DFT results

Q: What does WC give for K3TaO8 (No. 121) (biaxial ε∥ = -0.75%, (001) plane)?
A: The electron effective mass is 1.54 m₀.

Task: estimate the GGA-PBEsol result for Bi3Sb2Te5 (No. 166) (-1% [0001] uniaxial strain).
Answer: average volume per atom 30.9 Å³ per atom

Task: estimate the revPBE result for ordered W0.5Mo0.5SSe (No. 6) (biaxial ε∥ = -3%, (001) plane) (remark: doubtful).
Answer: electron effective mass 0.47 m₀

Q: What does HSE06@PBE give for Mg2Cd2SeTe3 (Cm) (-1.6% uniaxial strain along [001])?
A: The computed electronic band gap is 1.96 eV.

Task: estimate the PET-OMAD-S (machine-learned potential) result for GeSi5 (C2/m) (-1% uniaxial strain along [010]).
Answer: elastic strain energy 0.891 meV per atom and stress along the uniaxial loading direction (positive for tension) -1.361 GPa

Q: What does r²SCAN give for Ba3Ti2ZrO9 (No. 65) (-2.4% biaxial strain in (001), no Poisson relaxation) (remark: doubtful)?
A: The hole conductivity effective mass (directional harmonic mean) is 1.269 m₀ and the elastic strain energy is 22.95 meV per atom.

Q: What does GGA-PBE give for vanadium monoxide (No. 166) (-0.5% [0001] uniaxial strain)?
A: The average Poisson strain is 0.094 %.

Task: estimate the GGA-PBE result for ReO3-type tungsten(VI) oxide.
Answer: average volume per atom 14.0 Å³ per atom
Experimentally, WO3 (P21/c) has a volume of 13.22 Å³/atom (diffraction).

Task: estimate the MACE-MPA-0 (machine-learned potential) result for Li2CdSiO4 (C2221).
Answer: average volume per atom 12.3 Å³ per atom
Experimentally, Li2CdSiO4 (Pnma) has a volume of 11.11 Å³/atom (diffraction).

Task: estimate the GGA-PBEsol result for CsCl-type rubidium bromide (No. 221) (+1.5% [110] uniaxial strain).
Answer: electron effective mass 0.31 m₀

Q: What does HSE06@PBE give for Ca3GeS (No. 74) (-4.5% uniaxial deformation along [010], cell otherwise fixed)?
A: The computed minimum direct energy gap is 1.190 eV.

Q: What does PW91 give for ordered In0.75Al0.25N (No. 65)?
A: The electron effective mass is 0.10 m₀.

Task: estimate the SevenNet-l3i5 (machine-learned potential) result for InGa5As5Sb (No. 156) (biaxial ε∥ = -2.4%, (0001) plane).
Answer: average volume per atom 24.9 Å³ per atom

Q: What does GGA-PBE give for TiWAl2 (No. 123)?
A: The lowest optical-branch frequency at the BZ center (negative for an imaginary mode) is 110.0 cm⁻¹.

Q: What does MACE-MPA-0+D3(BJ) (machine-learned potential) give for ordered Hg0.5Zn0.5Se (No. 156)?
A: The formation energy from the elements is -0.41 eV/atom.

Q: What does PBE0@PBE give for a 2D sheet of Sb2SeTe2 (uniaxial Δa/a0 = -0.75%, with a the shortest lattice vector)?
A: The computed electronic band gap is 1.67 eV.

Q: What does LDA give for ordered Mg0.2Cd0.4Zn0.4Te (No. 44) (biaxial ε∥ = +2%, (001) plane)?
A: The computed electronic band gap is 1.01 eV.

Q: What does PBE+D3(BJ) give for AlScO3 (No. 156)?
A: The lowest optical-branch frequency at the BZ center (negative for an imaginary mode) is 133.3 cm⁻¹, the mean electronic dielectric constant ε∞ is 3.922, the n_avg (long-wavelength limit, mean over directions) is 1.980 and the birefringence n∥ − n⊥ relative to the optic axis is -0.174.

Q: What does GGA-PBEsol give for LiTaO3 (Cmcm)?
A: The density ρ is 5.623 g cm⁻³, the mean nearest-neighbour (NN) spacing is 1.901 Å, the lattice constant a is 6.591 Å, the cell length b is 7.509 Å, the cell length c is 5.630 Å and the shortest Ta nearest-neighbor distance is 1.795 Å.
In the lab, LiTaO3 (trigonal, R3c) shows a density of 7.45 g/cm³ (single crystal, 298 K).

Task: estimate the GGA-PBEsol result for Co3Au3PdZn (No. 99) (remark: doubtful).
Answer: cell length c 14.70 Å

Task: estimate the r²SCAN result for defect chalcopyrite mercury gallium selenide (biaxial ε∥ = -3%, (110) plane).
Answer: average volume per atom 25.2 Å³ per atom

Task: estimate the GGA-PBE result for silicon carbide (No. 166) (+1.6% uniaxial deformation along [11-20], cell otherwise fixed) (remark: without LO-TO splitting).
Answer: highest-frequency Γ mode without LO–TO splitting 863 cm⁻¹
Experiment gives unstrained SiC (3C (zinc blende), F-43m) a highest zone-centre phonon of 797.5 cm⁻¹ (292 K, FTIR reflectance).

Q: What does GGA-PBEsol give for Y3Sc2GaN6 (No. 156) (biaxial ε∥ = -0.8%, (11-20) plane)?
A: The elastic strain energy is 1.909 meV per atom and the average in-plane normal stress (+ tensile, − compressive) is -3.008 GPa.

Q: What does LDA give for Ge2CO2 (No. 119)?
A: The C13 is 39.62 GPa, the C33 is 54.85 GPa, the C44 is 39.09 GPa and the Poisson's ratio (Hill) is 0.195.